Computed values

| Compound | Symmetry | Case | Theory | Remark | Result | measured |
|---|---|---|---|---|---|---|
| Sc<sub>2</sub>TiZn<sub>6</sub> | No. 191 | - | PBEsol | without LO-TO splitting | maximum zone-center phonon frequency (no LO-TO splitting) 251 cm-1 | - |
| tetragonal BaO<sub>2</sub> | - | Al<sub>O</sub> defect, 1-in-32 replacement | r2SCAN | - | substitution energy 4.68 eV | - |
| CdZn<sub>2</sub>Se<sub>3</sub>(11-20) surface | No. 156 | film 8.2 angstroms in thickness | PBEsol | - | surface energy per unit area 0.34 J m⁻² | - |
| monoclinic NaSbS<sub>2</sub>(001) surface | No. 15 | film 14.2 angstroms in thickness | r2SCAN+rVV10+SOC | - | VBM depth below vacuum 4.90 eV | - |
| Ta2NbRu | Fm-3m | (110) surface, 13.5 Å film | PBEsol | - | DOS near E<sub>F</sub> (about ±0.2 eV) 0.788 states/eV per atom | - |
| SrNi<sub>4</sub>In<sub>2</sub> | No. 140 | - | r2SCAN+rVV10 | - | DOS near E<sub>F</sub> (about ±0.4 eV) 0.868 states/eV per atom | - |
| K4OBr2 | I4/mmm | neutral H interstitial, 35-atom cell | HSE06 | - | calculated HOMO-LUMO energy gap ΔE<sub>HL</sub> 0.000 eV | - |
| ordered GeTe<sub>0.25</sub>Se<sub>0.75</sub> | No. 221 | - | r2SCAN+rVV10 | - | incompressibility 62 GPa | GeTe0.25Se0.75 (alloy, P63mc): bulk modulus = 20 GPa (synchrotron powder XRD in a diamond anvil cell) |
| Pd<sub>5</sub>In<sub>2</sub>Ge | No. 55 | Zn<sub>In</sub> defect, 1-in-8 replacement | N12 | - | DOS near E<sub>F</sub> (about ±0.4 eV) 0.375 states/eV per atom | - |
| cotunnite HfO<sub>2</sub> | - | Lu<sub>Hf</sub> defect, 1-in-8 replacement | r2SCAN+rVV10 | doubtful: the moment doesn't fit the electron count, so bands are partly filled on this k-mesh | M<sub>tot</sub> per cell 0.694 Bohr magnetons; largest on-site spin moment 0.079 Bohr magnetons | - |
| Cu<sub>2</sub>GeS<sub>3</sub> | No. 44 | - | HSEsol | - | DOS near E<sub>F</sub> (about ±0.4 eV) 0.018 states/eV per atom | - |
| ZrAgCu | No. 187 | neutral Zr<sub>Ag</sub> defect, 36 atoms per supercell, pure elements as reference | PET-OMat-S (machine-learned potential) | - | formation energy E<sub>f</sub> 0.96 eV | - |
| Sr<sub>5</sub>Ga<sub>2</sub>(001) surface | No. 15 | film 8.1 angstroms in thickness | optB88-vdW | doubtful: it includes the strain energy of another functional's geometry | surface energy per unit area 0.60 J m⁻² | - |
| AgCu<sub>7</sub> | No. 10 | - | PBEsol | - | DOS near E<sub>F</sub> (about ±0.4 eV) 0.295 states/eV per atom | - |
| Sr<sub>2</sub>Ir<sub>4</sub>SnSb<sub>3</sub> | No. 115 | neutral V<sub>Sr</sub> defect, 30 atoms/cell | r2SCAN | - | DOS near E<sub>F</sub> (about ±0.4 eV) 0.534 states/eV per atom | - |
| NaLi<sub>2</sub>CrO<sub>4</sub>(100) surface | No. 121 | film 7.5 angstroms in thickness | r2SCAN | - | nearest-neighbor distance averaged over all atoms 1.828 Å; slab thickness d between the centres of the outermost atoms 6.890 Å; separation of the closest pair of atoms 1.652 Å | - |
| K<sub>2</sub>PbCr<sub>2</sub>O<sub>8</sub> | No. 166 | neutral Pb<sub>i</sub> defect, 26 atoms/cell | DD-r2SCANH | doubtful | calculated maximum gap around the Fermi energy 1.804 eV | - |
| TiVO4 | C2221 | - | PBEsol | - | atomic volume 10.9 Å³/atom | - |
| Ni<sub>3</sub>AgSn<sub>2</sub>Sb | No. 8 | - | r2SCAN | - | E<sub>f</sub> -0.06 eV/atom | - |
| orthorhombic CuGeO3 | Pmma | - | ωB97X | not the ground state | calculated maximum gap around the Fermi energy 8.402 eV; calculated HOMO-LUMO energy gap ΔE<sub>HL</sub> 8.402 eV; largest on-site spin moment 0.757 Bohr magnetons | band gap = 3.5 eV (orthorhombic chain germanate, optical absorption) |
| Rb<sub>2</sub>NiCl<sub>5</sub> | No. 107 | - | r2SCAN | - | atomic volume 29.5 Å³/atom | - |
| ordered W<sub>0.5</sub>Mo<sub>0.5</sub>Se<sub>0.5</sub>Te<sub>1.5</sub> | No. 31 | - | r2SCAN+rVV10 | - | E<sub>f</sub> -0.31 eV/atom | - |
| ZrTi<sub>2</sub>SnSe<sub>8</sub> | - | neutral V<sub>Se</sub> defect (next to 1 Sn and 2 Ti) in a sheet, 24 atoms/cell | HSE06 | doubtful | electron affinity 5.06 eV | - |
| MoMnIr2 | P4/mmm | neutral N interstitial, 32-atom cell, from the pure elements | PET-OMat-S (machine-learned potential) | - | formation energy E<sub>f</sub> 0.44 eV | - |